Compound, Symmetry, System, Theory, Remark, Result, measured
V₂NbHfTa₂C₄, No. 6, 1/1 superlattice, r²SCAN, -, calculated energy band gap 0.00 eV, -
BiScO3, R3c, -, PBE, -, volumetric mass density 7.117 g/cm³; average nearest-neighbor distance 2.111 Å; lattice constant a 5.780 Å; c 14.61 Å; average distance between Sc and its 6 nearest neighbours 2.141 Å, -
PdPtTe₂SeS, No. 6, 1/1 superlattice, PBE+D3(BJ), -, volume 20.8 Å³ per atom, -
GaScCu₂O₄, No. 187, 2/2 superlattice, LDA+U, -, volume 11.5 Å³ per atom, -
HfSi2C3, P63mc, -, HSE06, -, calculated energy band gap 1.73 eV, -
SbGaSe₂S, -, "sheet, bilayer, one layer rotated by 180°, Se directly above Sb", LDA, -, calculated energy band gap 0.36 eV, -
Hf₂CN, No. 12, -, PBE, -, enthalpy of formation -1.39 eV atom⁻¹, -
Nb₃Ta₃C₂N₄, No. 25, 1/1 superlattice, PBEsol, -, volume 10.8 Å³ per atom, -
FeCo2BSn, P4/mmm, -, LDA, doubtful, volume 10.8 Å³ per atom, -
Zn₂HgCdSe₄, No. 156, 1/1 superlattice, PBE, -, volume 26.9 Å³ per atom, -
La₄Sb₂F₄BrCl, No. 25, 2/2 superlattice, LDA, doubtful: it includes the strain energy of another functional's geometry, enthalpy of formation -2.79 eV atom⁻¹, -
BiSbTe₃, -, "sheet, bilayer, one layer rotated by 180°, Te over deeper-lying Te", r2SCAN+D3(BJ), doubtful, electron affinity 4.13 eV, -
Ta6BSi2, P-62m, -, PET-OMAD-S (machine-learned potential), -, volume 15.1 Å³ per atom, -
MnP-type palladium monogermanide, -, -, LDA, -, electronic density of states near the Fermi level (within about 0.4 eV) 0.304 states/eV per atom, -
Cs2CdPbBr3Cl3, R-3m, 2 + 2 superlattice, PBE, -, directional harmonic mean hole mass ⟨1/m_h*⟩⁻¹ 0.597 m₀, -
AuAgInSn, Pmm2, 1 + 1 superlattice, PBE+D3(BJ), -, electronic density of states near the Fermi level (within about 0.4 eV) 0.335 states/eV per atom, -
PbCdSeS, R3m, -, PBEsol, -, directional harmonic mean hole mass ⟨1/m_h*⟩⁻¹ 0.404 m₀, -
Rb2Li2SeS, P21/m, 2 + 2 superlattice, PBEsol, -, volume 24.4 Å³ per atom, -
BiSnSbTe₄, -, "sheet, bilayer, one layer rotated by 180°, Te over deeper-lying Te", rev-vdW-DF2, -, calculated energy band gap 0.49 eV, -
Ag2In5Sn, P4mm, -, r²SCAN, -, enthalpy of formation 0.03 eV atom⁻¹, -
CuAu-type InGaP₂, -, -, PET-MAD-S 1.6 (machine-learned potential), -, enthalpy of formation -0.42 eV atom⁻¹, -
Sn₂SeS, No. 26, -, rev-vdW-DF2, -, volumetric mass density 5.542 g/cm³; average nearest-neighbor distance 2.693 Å; lattice constant a 4.110 Å; lattice parameter b 4.414 Å; c 11.51 Å; average distance between Sn and its 3 nearest neighbours 2.744 Å, -
Ni₂Fe, No. 187, -, EAM (force field), -, volume 11.2 Å³ per atom, -
Sb₂SSeTe, -, "sheet, bilayer, one layer rotated by 180°, Te directly above Sb", PBE+D3, doubtful, electron affinity 5.50 eV, -
InAlZn₂P₂S₂, No. 160, 2/2 superlattice, PBEsol, -, volumetric mass density 3.911 g/cm³; average nearest-neighbor distance 2.347 Å; lattice constant a 3.919 Å; c 76.35 Å; average distance between In and its 4 nearest neighbours 2.471 Å; average distance between Al and its 4 nearest neighbours 2.357 Å, -
TaAsP, No. 123, 1/1 superlattice, PET-OMAD-S (machine-learned potential), -, enthalpy of formation -0.45 eV atom⁻¹, -
BiSnNi₂, No. 164, 4/4 superlattice, MACE-MPA-0 (machine-learned potential), -, enthalpy of formation -0.13 eV atom⁻¹, -
VMoTeSSe₂, No. 156, 2/2 superlattice, LDA, -, electronic density of states near the Fermi level (within about 0.4 eV) 0.410 states/eV per atom; spin polarisation near the Fermi level -20.77 %; max. atomic spin moment m_s 0.811 Bohr magnetons, -
AlPS₂Se₂, No. 81, -, PET-MAD-S 1.6+D3(BJ) (machine-learned potential), -, C44 11.26 GPa, -
2H-tungsten diselenide, -, -, GLLB-SC, -, directional harmonic mean hole mass ⟨1/m_h*⟩⁻¹ 0.862 m₀, "WSe2 (1H monolayer, P63/mmc): hole mass = 0.42 m_e (monolayer, doped, scanning SET compressibility)"
ZrHf₃SiCN₂, No. 6, 1/1 superlattice, PBE, -, electronic density of states near the Fermi level (within about 0.4 eV) 0.303 states/eV per atom, -
cadmium fluoride, -, "sheet, bilayer, one layer rotated by 180°, F directly above Cd", PET-MAD-S 1.6+D3(BJ) (machine-learned potential), -, binding energy per unit area between the two layers 0.411 J m-2, -